{"formula": "AgGaO2", "sg": "P3m1", "experimental value": "AgGaO2 (3-layer polytype, R-3m): highest zone-centre phonon = 674 cm⁻¹ (powder, Raman)", "xc": "DFT-LDA", "remark": "without LO-TO splitting", "ω_max(Γ) [cm-1]": 747}
{"formula": "TiHfGe2", "sg": "Amm2", "xc": "DFT (PBEsol)", "formation energy per atom [eV per atom]": -0.53}
{"formula": "In3AlAs4", "sg": "P-43m", "xc": "PET-OMAD-S (machine-learned potential)", "bulk modulus [GPa]": 57}
{"formula": "wurtzite InSb", "sg": "P6_3mc", "case": "Te_Sb, 25% Te", "xc": "DFT (PBE)", "lattice parameter along the a axis [Å]": 4.779, "lattice parameter c [Å]": 7.697, "average of the 4 shortest interatomic distances from the doping site [Å]": 2.962, "change in average atomic volume [%]": 4.187}
{"formula": "TaW", "sg": "P2/m", "case": "(010) surface, 11.3 Å film", "xc": "DFT (r2SCAN)", "remark": "doubtful", "density of electronic states g(E) within roughly 0.2 eV on either side of the Fermi level [states/eV per atom]": 0.821}
{"formula": "Zr2GeSiO8", "sg": "I-4", "case": "Bi_Zr (site 1 of 2), 1 in 4", "xc": "DFT (PBE)", "remark": "doubtful", "total spin magnetic moment of the cell [μ_B]": 0.417, "largest atomic spin magnetic moment [μ_B]": 0.076}
{"formula": "corundum V2O3", "sg": "R-3c", "case": "(0001) surface, 9.5 Å film", "xc": "DFT (PBEsol)", "magnetization M [μB/atom]": 0.54}
{"formula": "Al2AsSb(11-20) surface", "sg": "R3m", "case": "10.6 Å film", "xc": "DFT (PBEsol)", "calculated bandgap energy [eV]": 0.47}